With hybrid DFT (HSE06), we obtain for Li4 Po1 Te1 in P4/mmm, tetragonal an average volume per atom of 24 Å^3/atom.

Calculations on Ba5 Mg1 in P-62m, hexagonal with DFT (PBEsol) yield an average volume per atom of 49 Å^3/atom.

With rSCAN, we obtain for ZrSnO4 in I-4m2 an average volume per atom of 14 Å^3/atom.

With SOGGA, we obtain for Ba2Se3 in I41md an average volume per atom of 30 Å^3/atom.

With DFT (r2SCAN), we obtain for silica in P6<sub>3</sub>22, hexagonal an average volume per atom of 16 Å^3/atom. In experiments on SiO2 (P3121), the volume is 12.58 Å³/atom (diffraction).

With hybrid DFT (HSE06), we obtain for As1 C2 Si1 Ti4 in P-6m2, hexagonal an average volume per atom of 13 Å^3/atom.

Calculations on Mg3MoP4 in Pmn21 (+1% uniaxial strain along [100]) with TM yield an average volume per atom of 23 Å^3/atom.

With DFT (PBEsol), we obtain for Au1 V2 in P-1, triclinic an average volume per atom of 14 Å^3/atom.